Calculated properties

At the r2SCAN+rVV10 level, calcium chromate (I4_1/amd) shows a calculated direct gap Eg,dir of 2.572 eV. According to HSE03, wurtzite cadmium telluride(10-10) (P6_3mc) (15.9 Å thick) has an electron affinity of 3.81 eV. When CdTe (cubic, F-43m) is measured, the electron affinity is 4.28 eV. At the EAM (force field) level, D022 tantalum trialuminide (I4/mmm) shows an average volume per atom of 16.8 A^3/atom. Measurements on it find a volume of 15.75 Å³/atom (293 K, diffraction). At the HSE06@PBE level, a 2D sheet of GeBiSbTe3Se shows an electron affinity of 4.16 eV. At the HSE06@PBE level, MgZnSiO4 (I2_12_12_1) shows a calculated widest DOS gap near the Fermi level EF of 5.324 eV and a calculated electronic gap between occupied and empty levels of 5.324 eV. According to DFT (r2SCAN), a substitutional palladium impurity at the copper site in KY2CuS4 (Cmcm) (on 1 of 4 sublattice sites) has an energy of substitution of 0.93 eV. According to PBE+D3(BJ), a 2D sheet of Ge2P2Te (P-3m1) (number of layers: 1) has a heat of formation of 0.19 eV/atom. According to DFT-LDA, Zr2Br3Cl5 (P1) has an average volume per atom of 27.0 A^3/atom. At the DFT (PBEsol) level, AlB2P2As(11-20) (P3m1) (5.0 Å thick) shows an avg. NN distance rNN of 2.039 Å, a z_max − z_min of the slab's atomic positions of 4.418 Å and a smallest interatomic separation of 1.936 Å. At the DFT-LDA level, NiHgAl4(11-20) (R-3m) (8.3 Å thick) shows a density of states N(E) averaged over approximately EF ± 0.2 eV of 0.427 states/eV per atom. At the DFT (PBE) level, a neutral Li-on-Bi antisite (site 2 of 2) in KLiBi2O6 (R3) (30-atom cell, from the pure elements) (remark: doubtful: it includes the strain energy of another functional's geometry) shows an E_f of -1.25 eV. According to DFT (PBEsol), InAlO3 (Cm) has a mass density of 5.675 g/cm³, an avg. NN distance rNN of 1.898 Å, a unit-cell edge length a of 12.04 Å, a lattice parameter b of 3.137 Å, a length of lattice vector c of 5.915 Å and a lattice angle β of the conventional cell of 96.02 °.